| compound | space group | case | functional | result | experiment |
|---|---|---|---|---|---|
| hexagonal ZrVS$_4$ | P$\bar{6}$m2 | lattice parameters set to ZrMoS$_4$ values | HSE03 | highest spin moment of any atom 1.112 μ_B | - |
| orthorhombic BaMgTe$_2$O$_7$ | Ama2 | uniaxial [100] strain of +1.5% | PET-OMat-S (machine-learned potential) | mean atomic volume 14.9 Å³ per atom | unstrained BaMgTe2O7 (Ama2): volume = 14.04 Å³/atom (296 K, diffraction) |
| orthorhombic Ru$_2$Cl$_3$Br$_3$ | Amm2 | - | BLYP | calculated energy band gap 0.00 eV | - |
| trigonal TaW$_3$Mo$_2$N$_6$ | P3m1 | under biaxial strain of +0.8% in the (0001) plane | r²SCAN | length of lattice vector a 2.902 Å; c lattice constant 17.16 Å; calculated density 13.38 g/cm^3; ⟨d$_{NN}$⟩ 2.186 Å; shortest Mo–X distance (X in the first shell) 2.215 Å; longest Mo–neighbour distance in the first coordination sphere 2.244 Å | - |